First-principles data

When SrMnO3 (P63/mmc) is measured, the volume is 11.64 Å³/atom (diffraction). DFT (PBE) gives hexagonal SrMnO3 (P63/mmc) a volume of 11.8 Å³ per atom.
Measurements on NpOs2 (Fd-3m) find a volume of 17.78 Å³/atom (diffraction). r2SCAN+rVV10 predicts that NpOs2 (Fm-3m) has a volume of 19.4 Å³ per atom.
r2SCAN meta-GGA gives cubic Cs2CuSbCl6 a volume of 28.1 Å³ per atom.
Measurements on Ti3O (P-31c) find a volume of 13.72 Å³/atom (diffraction). DFT (PBEsol) gives Ti3O (R-3m) a volume of 13.1 Å³ per atom.
r2SCAN meta-GGA predicts that InGaTe5 (I-4) has a volume of 34.5 Å³ per atom.
As measured, Ge(TeO3)2 (P21/c) has a volume of 14.81 Å³/atom (293 K, diffraction). DFT (PBE) predicts that Ge(TeO3)2 (P21/c) has a volume of 15.9 Å³ per atom.
r2SCAN meta-GGA predicts that SrBiVO5 (P-1) has a volume of 15.8 Å³ per atom.
r2SCAN+U predicts that Fe3AlO4(OH)4 (Pm) has a volume of 8.4 Å³ per atom.